First-principles data

revTPSS run on Al2PCl in P3m1, on the lattice of Ga2PCl finished: calculated band-gap energy = 0.00 eV
PBE run on AlCd2 in I4/mmm, on the lattice of AlAu2 finished: softest optical mode frequency at q = 0 (negative if unstable) = 138.0 cm⁻¹
SevenNet-0 (machine-learned potential) run on Ni2Al in P-3m1, +3% uniaxial strain along [11-20] finished: strain energy per atom = 2.485 meV per atom, axial stress under uniaxial loading (tensile positive) = 2.825 GPa
PET-MAD-S 1.6 (machine-learned potential) run on β-O₃Te, at 10 GPa (remark: without LO-TO splitting) finished: top zone-centre optical mode = 876 cm⁻¹
rSCAN run on CrSi₂ in P6₄22, uniaxially strained by +2.4% along [0001] finished: mh* (harmonic average over directions) = 1.211 m0, strain energy per atom = 7.413 meV per atom, axial stress under uniaxial loading (tensile positive) = 8.499 GPa [experiment: unstrained CrSi2 (C40, P6222): hole mass = 3.2 m_e (density-of-states)]
HSE06 run on HfMg₂O₆Zr in P4/mmm finished: calculated band-gap energy = 1.97 eV
SCAN run on F₆Na₃Tl in Fm3̄m (remark: doubtful) finished: mh* (harmonic average over directions) = 8.282 m0
RPBE run on MgO₂Zn in P4̄m2, (100)-plane biaxial strain: +2.4% finished: calculated Eg^dir = 1.799 eV [experiment: MgO2Zn (alloy, P63mc): band gap = 4.5 eV (film)]
r2SCAN run on BN in F4̄3m, (001)-plane biaxial strain: -2% finished: calculated Eg^dir = 9.525 eV [experiment: BN (hexagonal (h-BN), P63/mmc): smallest direct gap = 6.45 eV (film, doped, 300 K, photocurrent excitation spectroscopy)]
GFN1-xTB (tight binding) run on alpha-PbO2-type O₂Ti, (100)-plane biaxial strain: -1% finished: average volume per atom = 9.0 Å3/atom [experiment: unstrained O2Ti (P42/mnm): volume = 10.41 Å³/atom (diffraction)]
PBE run on HfNiGeSi in Pm finished: ΔHf = -0.34 eV atom⁻¹
r²SCAN+D3(BJ) run on Cl₂F₂HgK₂ in I4/mmm finished: calculated Eg^dir = 4.022 eV